{"compound": "tetragonal NaCuBr2", "space_group": "P4/mmm, No. 123", "method": "DFT (PBE)", "remark": "doubtful: the gap is so narrow that the bands may be crossed or inverted", "calculated band gap [eV]": 0.03}
{"compound": "rhombohedral In4GaSb5", "space_group": "R3m, No. 160", "system": "+0.5% uniaxial strain parallel to [11-20]", "method": "DFT (PBE)", "calculated band gap [eV]": 0.00, "observed": "unstrained Ga0.2In0.8Sb (alloy, F-43m): band gap 0.23 eV (polycrystal, 300 K, electrical and optical)"}
{"compound": "orthorhombic Y3TaO7", "space_group": "Cmme, No. 67", "method": "r2SCAN0", "calculated band gap [eV]": 4.47}
{"compound": "β-indium(III) sulfide", "method": "DFT (PBEsol)", "calculated band gap [eV]": 1.04, "observed": "band gap 2.0 eV (beta, tetragonal, single crystal, optical absorption)"}
{"compound": "wurtzite aluminum phosphide", "method": "GW (G0W0@PBE)", "calculated band gap [eV]": 2.78, "observed": "AlP (zincblende, F-43m): band gap 2.42 eV (300 K, indirect)"}
{"compound": "MgO (magnesium oxide)", "method": "r2SCAN+rVV10", "calculated band gap [eV]": 5.74, "observed": "band gap 7.8 eV"}
{"compound": "orthorhombic Cu5AuSn2", "space_group": "Amm2, No. 38", "method": "DFT (PBE)", "calculated band gap [eV]": 0.00}
{"compound": "trigonal Zn4S3Se", "space_group": "P3m1, No. 156", "system": "under biaxial strain of +2% in the (0001) plane", "method": "GLLB-SC", "calculated band gap [eV]": 2.54}
{"compound": "monoclinic W3GeSi5", "space_group": "Cm, No. 8", "system": "+3% strain along [010], no Poisson relaxation", "method": "DFT (PBEsol)", "calculated band gap [eV]": 0.00}
{"compound": "scheelite-type silver pertechnetate", "system": "under 3 GPa pressure", "method": "hybrid DFT (HSE06)", "calculated band gap [eV]": 2.47}
{"compound": "PbFCl-type zirconium oxysulfide", "method": "hybrid DFT (HSE06)", "calculated band gap [eV]": 1.55}
{"compound": "PbSrHfTiO6", "space_group": "F-43m", "system": "on the lattice of BaSrHfTiO6", "method": "DFT (PBE)", "calculated band gap [eV]": 2.46}
{"compound": "orthorhombic BaSrTi2O6 (BST50)", "space_group": "Imm2, No. 44", "method": "vdW-DF-C09", "calculated band gap [eV]": 2.13, "observed": "Ba0.5Sr0.5TiO3 (alloy, Pm-3m): optical gap 3.2 eV (film, spin-coated at 8000 rpm on Si(100), annealed 850 C, reflectance Tauc plot)"}
{"compound": "cubic K3RbNa4Te4", "space_group": "P-43m, No. 215", "method": "DFT (PBE)", "calculated band gap [eV]": 2.10}
{"compound": "cubic Na3Hg", "space_group": "Fm-3m, No. 225", "method": "SCAN", "calculated band gap [eV]": 0.00}
{"compound": "KNO3", "space_group": "R3m", "system": "+2% uniaxial strain along [1-100]", "method": "HSE06@PBE", "calculated band gap [eV]": 5.09}
{"compound": "WSSe", "space_group": "P-6m2", "system": "P-6m2 order with 35% unlike pairs", "method": "DFT (PBE)", "calculated band gap [eV]": 0.29, "observed": "WSSe (P3m1): optical gap 1.84 eV (film, 1 layer, photoluminescence band centre)"}
{"compound": "cubic Cs2FeCdC6N6", "space_group": "Fm-3m, No. 225", "method": "DFT (PBE)", "calculated band gap [eV]": 4.04}
{"compound": "tetragonal AgAl2S4", "space_group": "I4/mmm, No. 139", "method": "DFT (PBE)", "calculated band gap [eV]": 0.00}
{"compound": "tetragonal K2Na2OI2", "space_group": "I4/mmm, No. 139", "system": "under 4 GPa pressure", "method": "HSE06@PBE", "calculated band gap [eV]": 3.20}
{"compound": "rock-salt hafnium carbide", "space_group": "Fm-3m, No. 225", "system": "under biaxial strain of -1% in the (001) plane", "method": "PBE+SOC", "calculated band gap [eV]": 0.00}
{"compound": "monoclinic SnSi3C2Ge2", "space_group": "Cm, No. 8", "system": "under biaxial strain of +0.5% in the (001) plane", "method": "GFN1-xTB (tight binding)", "remark": "doubtful: the gap is so narrow that the bands may be crossed or inverted", "calculated band gap [eV]": 0.02}
{"compound": "tetragonal CsAuI3", "space_group": "I4/mmm, No. 139", "method": "rSCAN", "calculated band gap [eV]": 0.76, "observed": "band gap 1.31 eV"}
{"compound": "trigonal YLuAl2O6", "space_group": "P-3m1, No. 164", "system": "under biaxial strain of +2% in the (0001) plane", "method": "LAK", "calculated band gap [eV]": 4.39}
{"compound": "CsCl-type CsBr", "space_group": "Pm-3m", "method": "DFT (PBEsol)", "calculated band gap [eV]": 4.45, "observed": "band gap 7.3 eV (CsCl type, mostly low-temperature values)"}
{"compound": "alpha-GeTe", "space_group": "R3m", "system": "at 3 GPa", "method": "PBEsol0", "remark": "doubtful: the k-points may have missed a band edge, or a crossing of bands", "calculated band gap [eV]": 1.10, "observed": "GeTe (distorted rock salt, R3m) at ambient pressure: band gap 0.6 eV"}
{"compound": "monoclinic Ru4PdNi3Si4", "space_group": "Pm, No. 6", "system": "+1% uniaxial strain parallel to [010]", "method": "LAK", "calculated band gap [eV]": 0.00}
{"compound": "AlRu", "space_group": "Pm-3m", "system": "on the lattice of HfRu", "method": "DFT (PBE)", "calculated band gap [eV]": 0.00}
{"compound": "trigonal In3AlGa2P3As3", "space_group": "P31c, No. 159", "method": "HSEsol", "calculated band gap [eV]": 0.69}
{"compound": "KCuO", "space_group": "I4/mmm", "method": "r2SCAN+D3(BJ)-ATM+SOC", "calculated band gap [eV]": 1.62}
{"compound": "NiAs-type molybdenum mononitride", "space_group": "P63/mmc, No. 194", "method": "PBE+D3(BJ)", "calculated band gap [eV]": 0.00, "observed": "MoN (P63mc): band gap 0 eV (a metal, no gap)"}
{"compound": "Zr2Se3S", "system": "2D sheet", "method": "LDA (VWN)", "calculated band gap [eV]": 0.35}